DFT results

GaBiO4 (P3121) was studied in GGA-PBE (remark: doubtful), where its direction-averaged hole mass mh (harmonic mean) equals 5.091 mₑ.

Mo₂WN₃ (Cmc2₁) (+1.5% biaxial strain in the (001) plane) was studied in PET-OMAD-S (machine-learned potential), where its V/N equals 10.0 A^3/atom.

AlInSb₂ (Cm) (+1.5% biaxial strain in the (010) plane) was studied in HSE06@PBE, where its computed electronic band gap equals 0.89 eV.

Within GGA-PBEsol, monoclinic ZrO₂ (P2₁/c) is found to have an a-axis lattice constant of 5.128 Å, a lattice constant b of 5.212 Å, a c of 5.295 Å, a ρ of 5.866 g/cm³, a mean nearest-neighbour distance of 2.082 Å and a β (conventional cell) of 99.61 degrees. Measurements on it find a = 5.151, b = 5.212, c = 5.317 Å (high-resolution neutron powder diffraction, on the paper's own axes) and a density of 5.7 g/cm³ (baddeleyite, specific gravity).

Within GGA-PBE, AlInNSb (P3m1) (remark: doubtful) is found to have a mean magnitude of the group velocity on the Fermi surface of 3.863 10⁵ m/s.

Within LDA, B20 MnSi is found to have a mean density of states in a window of roughly ±0.2 eV centred on EF of 0.866 states/eV per atom, a spin polarisation in the vicinity of the Fermi level of -21.00 % and a largest single-site spin moment (m_max) of 0.801 Bohr magnetons. Measurements on it find an ordered moment of 0.4 μB (cubic B20, for Mn, 0 K).

Within PET-MAD-S 1.6 (machine-learned potential), Ga₂InSc₂N₅ (R3̄m) is found to have a heat of formation of -0.93 eV atom⁻¹.

Within GGA-PBEsol, NiCoSi₂ (P2₁) (-1.2% uniaxial strain along [100]) is found to have a longest center-to-vertex distance in the Ni coordination polyhedron of 2.741 Å and a ⟨ε⊥⟩ of 0.393 %.

GaCaLi (P6̄m2) (-1.6% biaxial strain in the (0001) plane) was studied in r²SCAN, where its a-axis lattice constant equals 4.733 Å, its c equals 10.55 Å, its ρ equals 2.842 g/cm³, its mean nearest-neighbour distance equals 2.894 Å, its shortest Li–neighbor distance in the first coordination shell equals 2.732 Å and its longest center-to-vertex distance in the Li coordination polyhedron equals 2.748 Å.

CoMn₃B₄ (Pm) was studied in GGA-PBEsol, where its ρ equals 6.974 g/cm³, its mean nearest-neighbour distance equals 1.968 Å, its a-axis lattice constant equals 4.023 Å, its lattice constant b equals 2.992 Å, its c equals 5.281 Å and its β (conventional cell) equals 90.33 degrees.

Sc₂YN₃ (Immm) was studied in GGA-PBEsol, where its arithmetic mean of the Voigt and Reuss shear moduli equals 144.9 GPa and its Young's modulus E in the Hill approximation equals 348.0 GPa.

ReMoO6 (P4mm) was studied in rSCAN (remark: doubtful: it includes the strain energy of another functional's geometry), where its energy relative to the P4212 ordering equals -6.306 meV/atom.

BiNa₃SbCl₉ (P3m1) was studied in PET-MAD-S 1.6 (machine-learned potential), where its lowest zone-center optical phonon frequency (negative if imaginary) equals -54.70 1/cm.

Within GGA-PBE, CuAu-I ordered InGaAs2 (P-4m2) is found to have a lowest zone-center optical phonon frequency (negative if imaginary) of 62.28 1/cm.

CdW₆SiSe₆ (P6̄) was studied in LDA, where its mean density of states in a window of roughly ±0.4 eV centred on EF equals 0.342 states/eV per atom.

Within HSE, Na₆Se₂O₈FCl (Fm3̄m) is found to have a computed electronic band gap of 5.83 eV.